Compound; Space group; System; Theory; Computed E_g [eV]; measured
Rb2PbZnF6; Fm-3m; at 5 GPa; r²SCAN; 4.46; -
Al5CoSc; P4/mmm, No. 123; -; HSE12s+SOC; 0.00; -
GaAlS2F2; Pm, No. 6; -; r2SCAN+rVV10; 4.08; -
AlRuMo2; Immm, No. 71; -; HSE06; 0.00; -
HfZrTiTeS5; P1; -; r2SCAN+D3(BJ); 0.55; -
CuMoTi; P4/nmm, No. 129; -; r²SCAN; 0.00; -
HgCd4S4Se; R3m, No. 160; -; LDA; 0.00; -
Ru4VSc3; P4/mmm, No. 123; -; HSE06; 0.00; -
Ba2ScAsS3O3; Fmm2; -; r2SCAN50; 4.75; -
InPt2Mg3; P4/mmm, No. 123; -; HSE06; 0.00; -
lutetium orthoniobate; F-43m, No. 216; -; GGA-PBEsol; 4.67; -
lutetium orthoarsenate; I41/a, No. 88; -; HSE12s; 6.34; -
Hf2SSe2Te; P3m1, No. 156; +1.5% uniaxial strain along [11-20], other dimensions held; HSE06+D3(BJ); 0.00; -
Ge7C; Cm, No. 8; -; LDA; 0.00; -
PbTe2; Pa-3, No. 205; -; HSE06; 0.54; -
zincite (zinc monoxide); -; -1% uniaxial strain along [1-100]; optB88-vdW; 0.94; unstrained ZnO (P63mc): band gap = 3.4 eV (298 K)
body-centered cubic molybdenum; -; +0.8% biaxial strain in the (110) plane; HSE06; 0.00; unstrained Mo (Im-3m): band gap = 0 eV (a metal, no gap)
LiNbO3-type zinc metagermanate; R3c, No. 161; +2% uniaxial strain along [11-20], other dimensions held; MVS; 2.67; -
ordered Al0.25Ga0.75N; Pm-3m, No. 221; -; v2-sregTM; 1.25; Al0.25Ga0.75N (alloy, P63mc): band gap = 3.95 eV (film, 106 nm, 300 K, spectroscopic ellipsometry)
GaZn2Ti; P4/mmm, No. 123; on the lattice of VZn2Ga; HSE12s+SOC; 0.00; -
B4 magnesium selenide; -; +1.5% uniaxial strain along [11-20]; GLLB-SC; 4.95; unstrained MgSe (zincblende, F-43m): band gap = 4.0 eV
CuMg3O4; Pm-3m, No. 221; -; HSE06; 0.00; -
Zn4CdS3Se2; R3m, No. 160; -; HSE06; 1.83; -
CaZnP; C2/m; -; evGW0@r2SCAN; 1.38; -
Ir6Ti4LaCa; I4/mmm, No. 139; -; r²SCAN; 0.00; -
rock-salt magnesium monoxide; -; -; LDA; 5.04; band gap = 7.77 eV (reflectance)
Ir2MoTa; Cmmm, No. 65; -; r2SCAN+SOC; 0.00; -
In2Au3Sc2; R-3m, No. 166; -; N12; 0.00; -
Al2NiAg3La2; P3m1, No. 156; on the lattice of La2Pd3NiAl2; LDA; 0.00; -
CdSiN2; I-42d, No. 122; -; M06-HF; 9.44; -
Be2PN3; Cmc21, No. 36; +1.5% uniaxial strain along [001], other dimensions held; HSE06; 6.29; -
SrSbAs; P3m1, No. 156; on the lattice of BaSbAs; optB88-vdW; 0.00; -